DFT results

Measurements on LiZnN (F-43m) find a band gap of 1.98 eV (photoacoustic spectroscopy). Nowotny–Juza LiZnN (r2SCAN-optimized structure) was studied in PBE0, where its calculated lowest direct bandgap equals 2.55 eV. Within GGA-PBEsol, monoclinic TaPt₃ (P2₁/m, No. 11) is found to have a formation energy from the elements of -0.74 eV per atom. In the lab, Ba2YInTe5 (Cmc21) shows a band gap of 1.36 eV (powder, diffuse reflectance). Within TASK, orthorhombic Ba₂YInTe₅ (Cmc2₁, No. 36) (structure from r2SCAN with the rVV10 vdW correction) is found to have a calculated lowest direct bandgap of 1.51 eV. Experiment gives NaI (Fm-3m) a zone-centre TO phonon of 117 cm⁻¹ (infrared reflectivity oscillator fit). NaI (Fm-3m) was studied in r²SCAN+D4, where its νTO(Γ) equals 120 cm^-1. Measurements on V5Ge3 (P63/mcm) find a volume of 14.23 Å³/atom (diffraction). V5Ge3 (I4/mcm) was studied in r²SCAN, where its V/N equals 13.9 Å³ per atom. As measured, SrIn2O4 (Pnma) has a = 9.809, b = 3.265, c = 11.449 Å (diffraction, on the paper's own axes). Within GGA-PBE, CaFe2O4-type SrIn₂O₄ is found to have a length of lattice vector a of 9.962 Å and a c-axis lattice parameter of 11.653 Å. Experimentally, Na2B4O7 (P-1) has a formation enthalpy of -786.4 kcal/mol (β, triclinic). α-Na₂B₄O₇ was studied in rev-vdW-DF2, where its formation energy from the elements equals -2.46 eV per atom. When PtS2 (P-3m1) is measured, a = 3.544, c = 5.029 Å (CdI2 type). Within vdW-DF3-opt2, 1T-PtS₂ is found to have a length of lattice vector a of 3.587 Å and a c-axis lattice parameter of 4.848 Å.